According to HSE06, SnCdCuAgSe4 (space group I-4, tetragonal) has a calculated lowest direct bandgap of 0.60 eV and a calculated band gap with SOC of 0.51 eV.

At the r2SCAN+U level, Mn2CeGe4O12 (space group P4/nbm, tetragonal) shows a heat of formation of -2.3 eV per atom.

At the derived from a search for surface states (r2SCAN) level, magnesium cyanamide (MgCN2) (space group R-3m, rhombohedral) shows a fraction of the bulk semilocal band gap retained at the surface of 100 %.

According to r2SCAN+U, NiCaO3 (space group P6_322, hexagonal) has a total magnetic moment per atom of 0.0 μB per atom.

At the r2SCAN level, the (010) surface plane of strontium pyrotantalate (Sr2Ta2O7) (space group Cmcm, orthorhombic) shows a VBM depth below vacuum of 6.7 eV.

At the r2SCAN level, the (113) surface of MnNi5P (space group P4/mmm) shows a specific surface energy of 2.1 J m⁻².

According to r2SCAN, a (211)-oriented WV4Ti surface (space group F-43m, cubic) has a specific surface energy of 2.8 J m⁻².

At the r2SCAN level, a (01-12)-oriented Zn7Hg8MgO16 surface (space group R-3m, rhombohedral) shows a specific surface energy of 0.4 J m⁻².

At the r2SCAN level, the (170) surface of CaNiIn2 (space group Cmcm) (no spin) shows a specific surface energy of 0.8 J m⁻².

At the PBEsol level, Zr2As3Se (space group P4mm, tetragonal) shows a total magnetic moment per atom of 0.0 μB per atom.

At the HSE06 level, HfSrN2 (space group P4/nmm, tetragonal) shows a calculated Eg of 2.6 eV.

At the r2SCAN level, the (001) surface of Ba7Bi3O2 (space group I4/mmm) (remark: on the Ba2O side of (001), nearest to Ba and Bi) shows a kinetic barrier to dissociation of surface-bound H2 with the r2SCAN meta-GGA of 0.38 eV, a ΔE‡_diss from H2(g) (r²SCAN) of 0.267 eV, a final-state energy for H2 dissociation onto adjacent sites (r2SCAN) of 0.18 eV and an energy of the H2 dissociation transition state with the r2SCAN functional of 0.27 eV.

At the r2SCAN+U+rVV10 level, TiMnSe4 (space group P2/m, monoclinic) shows an interlayer sliding barrier of 2.26 meV/Å^2 and a barrier height for layer gliding (at the higher-barrier gap where there are two) of 2.26 meV/Å^2.

At the r2SCAN+rVV10 level, Sn15Zn16RuSb16As16 (space group P1, triclinic) shows an atomic volume of 28 Å³ per atom.

According to r2SCAN, monoclinic Cu2SiS3 (space group Cc, monoclinic) has a bulk modulus of 89 GPa.

According to HSE06, potassium ditellurite (K2Te2O5) (space group C2/c, monoclinic) has a calculated Eg of 3.6 eV.

At the r2SCAN+rVV10 level, a (001)-oriented V3TaC2 surface (space group Imma, orthorhombic) shows a specific surface energy of 3.5 J m⁻².

According to r2SCAN, trirutile cobalt tantalate has a G of 90 GPa and a modulus of elasticity of 236 GPa.

At the r2SCAN+rVV10 level, Ga2Bi5O12 (space group C2/m, monoclinic) shows a density of 9.01 g/cm³, an energy above the convex hull of competing phases of 54 meV atom⁻¹, a cohesive energy Ec of 4.22 eV per atom and an electronic DOS g(EF) of 0.33 per eV per atom.

At the an optimally tuned hybrid with spin-orbit coupling level, kyawthuite (bismuth antimonate) shows a calculated Eg of 4.5 eV.

According to r2SCAN, TaNi5Zn2 (space group I4/mmm) has a total magnetic moment per atom of 0.0 μB per atom.

At the an estimate of Ce³⁺'s light (PBEsol ΔSCF and a learned potential's force constants, scaled to measurement) level, SrZrO3 (space group Pnma) shows an estimated Eem (Ce³⁺, 5d→4f) of 3.29 eV.

At the r2SCAN+rVV10 level, ordered Mg0.5Zn0.5O (space group P3m1, trigonal) shows a G of 45 GPa and a modulus of elasticity of 122 GPa.

At the r2SCAN level, a (0001)-oriented Ga2Pt3Tm surface (space group P6_3/mmc, hexagonal) shows a specific surface energy of 1.4 J m⁻².